First-principles data

We ran HSE06 hybrid DFT on TiTa$_2$Ru (I4/mmm) and found that its average DOS within approximately ±0.2 eV of the Fermi level is 0.489 states/eV per atom. When Al5As4Sb (Imm2) is calculated with DFT (PBEsol) (remark: doubtful), the static relative permittivity is 12. When MoVN (P3m1) (on the lattice of TiVN) is calculated with DFT (PBEsol), the e-ph resistivity at 300 K (I ∥ ab) is 23.06 μΩ-cm, the 300 K lattice-scattering resistivity along c is 17.95 μΩ-cm, the λ$_e$-ph is 0.878 and the electron mean free path (EMFP) at 300 K is 2.904 nm. We ran vdW-DF3-opt1 on Zr$_3$Ru$_2$NbN$_6$ (P3m1) and found that its average DOS within approximately ±0.4 eV of the Fermi level is 0.255 states/eV per atom. We ran BEEF-vdW on rhombohedral BaTiO$_3$ (biaxially strained by +1.6% in the (11-20) plane) and found that its mean atomic volume is 14 A^3/atom. As measured, unstrained BaTiO3 (R3m) has a volume of 12.84 Å³/atom (diffraction). We ran r2SCAN meta-GGA on ScRhGa5 (P4/mmm) and found that its mean atomic volume is 17 A^3/atom. When NiNbAl$_2$ (P4/mmm) is calculated with MS1, the calculated band gap is 0.0 eV. We ran vdW-DF3-opt1 on Hf2Ir (I4/mcm) and found that its calculated band gap is 0.0 eV.